Computed values

[r²SCANh] 2H-silver aluminate, arsenic-on-aluminum substitution, 12.5% As: calculated largest energy gap near the Fermi level = 1.029 eV, calculated occupied-unoccupied gap = 1.029 eV; vs experiment: undoped AgAlO2 (β, cristobalite type): band gap 2.95 eV
[DFT-r2SCAN] Ca3MgO4 (P4/mmm, tetragonal), sulfur-on-oxygen substitution (next to 6 Ca), 1 in 16: calculated largest energy gap near the Fermi level = 4.027 eV, calculated occupied-unoccupied gap = 4.027 eV
[rev-vdW-DF2] CaY2Se4 (P2/m): calculated largest energy gap near the Fermi level = 1.113 eV, calculated occupied-unoccupied gap = 1.113 eV
[DFT-PBEsol] 6H-ZnS (P63mc), As substituting for Zn (site 2 of 3), 1 in 24 (remark: doubtful: the cell isn't fully relaxed): calculated largest energy gap near the Fermi level = 1.458 eV, calculated occupied-unoccupied gap = 0.000 eV; vs experiment: undoped ZnS (6H, P63mc): band gap 3.84 eV
[DFT-HSE06] CsGeO6I (P312), neutral I interstitial, 27-atom cell: calculated largest energy gap near the Fermi level = 2.419 eV, calculated occupied-unoccupied gap = 0.000 eV
[HSE06+D3(BJ)] InGa3Se2S2 (P-3m1, trigonal): calculated largest energy gap near the Fermi level = 1.893 eV, calculated occupied-unoccupied gap = 1.893 eV
[r²SCAN0] CsPbCO3F (P-6m2, hexagonal), germanium-on-carbon substitution, 1 in 6 (remark: doubtful: the cell's symmetry or starting geometry may have kept it from a lower structure): calculated largest energy gap near the Fermi level = 5.818 eV, calculated occupied-unoccupied gap = 5.818 eV; vs experiment: undoped CsPbCO3F (P-6m2): band gap 4.15 eV
[DFT-PBEsol] BaSrSn2Se4 (P2/m), Bi substituting for Sn (site 1 of 2), 1 in 8: calculated largest energy gap near the Fermi level = 0.613 eV, calculated occupied-unoccupied gap = 0.000 eV
[HSE12s] ZnInNO (Pmc21), Ga substituting for In, 1 in 8: calculated largest energy gap near the Fermi level = 1.417 eV, calculated occupied-unoccupied gap = 1.417 eV
[DD-RSH-CAM] BaO6Br2 (C2/c), neutral O vacancy (site 1 of 3), 36-atom cell: calculated largest energy gap near the Fermi level = 6.611 eV, calculated occupied-unoccupied gap = 6.611 eV
[HISS] Bi2Ge3O9 (P63/m), Br substituting for O (next to 1 Ge), 1 in 18 (remark: doubtful): calculated largest energy gap near the Fermi level = 2.284 eV
[DFT (LDA)] In3Al4N7 (Imm2), C substituting for N (next to 3 Al and 1 In), 1 in 14 (remark: doubtful: the moment doesn't fit the electron count, so bands are partly filled on this k-mesh): calculated largest energy gap near the Fermi level = 0.840 eV, calculated occupied-unoccupied gap = 0.000 eV
[DFT-r2SCAN] stannite Cu2CdGeSe4 (I-42m), Cl substituting for Se, 1 in 16: calculated largest energy gap near the Fermi level = 0.244 eV, calculated occupied-unoccupied gap = 0.061 eV; vs experiment: undoped Cu2CdGeSe4 (I-42m): band gap 1.29 eV (300 K)
[vdW-DF3-opt1] Sc5AlN6 (P-3m1), Cd substituting for Sc (site 3 of 3), 1 in 20: calculated largest energy gap near the Fermi level = 0.411 eV, calculated occupied-unoccupied gap = 0.000 eV
[DFT (LDA)] rock-salt lead(II) sulfide, scandium-on-lead substitution, 1 in 27: calculated largest energy gap near the Fermi level = 0.233 eV, calculated occupied-unoccupied gap = 0.000 eV; vs experiment: undoped PbS (Fm-3m): band gap 0.4 eV (bulk)
[r²SCAN+rVV10] CdI2-type hafnium diselenide, tellurium-on-hafnium substitution, 25% Te: calculated largest energy gap near the Fermi level = 1.158 eV, calculated occupied-unoccupied gap = 1.158 eV; vs experiment: undoped HfSe2 (P-3m1): band gap 1.1 eV
[DFT-r2SCAN] ordered Ge0.2Si0.8 (I4_1/a, tetragonal), arsenic-on-germanium substitution, 1 in 8: calculated largest energy gap near the Fermi level = 0.730 eV, calculated occupied-unoccupied gap = 0.000 eV; vs experiment: Ge0.2Si0.8 (alloy, amorphous): optical gap 1.62 eV (film, hydrogenated (a-Si1-xGex:H), glow discharge)
[DSH] Fr2NiF6 (Fm-3m, cubic): calculated largest energy gap near the Fermi level = 7.581 eV, calculated occupied-unoccupied gap = 7.581 eV
[vdW-DF] CdZn2O3 (Cc, monoclinic), neutral hydrogen in an interstitial position, 36-atom cell: calculated largest energy gap near the Fermi level = 0.448 eV, calculated occupied-unoccupied gap = 0.000 eV
[OFR2] KBi2NbO6 (C2/c, monoclinic): calculated largest energy gap near the Fermi level = 2.196 eV, calculated occupied-unoccupied gap = 2.196 eV
[DFT (LDA)] ordered Ge0.6Si0.4 (Imm2, orthorhombic): calculated largest energy gap near the Fermi level = 0.311 eV, calculated occupied-unoccupied gap = 0.311 eV; vs experiment: Ge0.6Si0.4 (alloy, amorphous): optical gap 1.41 eV (film, hydrogenated alloy)
[DFT-r2SCAN] CdZnSiO4 (Cm, monoclinic), neutral missing cadmium atom (6-fold site), 28-atom cell: calculated largest energy gap near the Fermi level = 2.374 eV, calculated occupied-unoccupied gap = 0.000 eV
[BLYP+D3] Cs2Hg3I8 (P1, triclinic): calculated largest energy gap near the Fermi level = 1.944 eV, calculated occupied-unoccupied gap = 1.944 eV
[DFT-r2SCAN] VNbO4 (Pmma, orthorhombic), tantalum-on-niobium substitution, 1 in 4: calculated largest energy gap near the Fermi level = 1.659 eV, calculated occupied-unoccupied gap = 0.238 eV
[DD-RSH-CAM] Al2TaNbO8 (Cm), neutral Al vacancy (site 1 of 2), 36-atom cell (remark: doubtful): calculated largest energy gap near the Fermi level = 4.371 eV
[DFT-HSE06] RaPdO2 (Cmcm), Sr substituting for Ra, 25% Sr: calculated largest energy gap near the Fermi level = 2.603 eV, calculated occupied-unoccupied gap = 2.603 eV
[DFT-HSE06] germanium phosphide (GeP), silicon-on-phosphorus substitution in a sheet, 1 in 24 (remark: doubtful: a missing or small moment may come from starting with too little spin, or none): calculated largest energy gap near the Fermi level = 1.407 eV, calculated occupied-unoccupied gap = 0.000 eV
[DFT-PBEsol] hexagonal gallium(III) sulfide, aluminum-on-gallium substitution (site 2 of 2), 1 in 12: calculated largest energy gap near the Fermi level = 1.799 eV, calculated occupied-unoccupied gap = 1.799 eV; vs experiment: undoped Ga2S3 (Cc): band gap 2.8 eV
[DFT-PBEsol] Mg3MoN4 (C2/m), neutral N vacancy (site 2 of 3), 48-atom cell: calculated largest energy gap near the Fermi level = 0.924 eV, calculated occupied-unoccupied gap = 0.000 eV
[evGW0@PBEsol] β-Al2TiO5 (Cmcm): calculated largest energy gap near the Fermi level = 6.377 eV, calculated occupied-unoccupied gap = 6.377 eV
[PBEsol+U] CuCNS (P6_3mc, hexagonal), palladium-on-copper substitution, 1 in 8: calculated largest energy gap near the Fermi level = 2.048 eV, calculated occupied-unoccupied gap = 0.000 eV; vs experiment: undoped CuCNS (P63mc): band gap 3.6 eV
[LMBJ] ZnIn2SiO6 (R-3, rhombohedral): calculated largest energy gap near the Fermi level = 3.763 eV, calculated occupied-unoccupied gap = 3.763 eV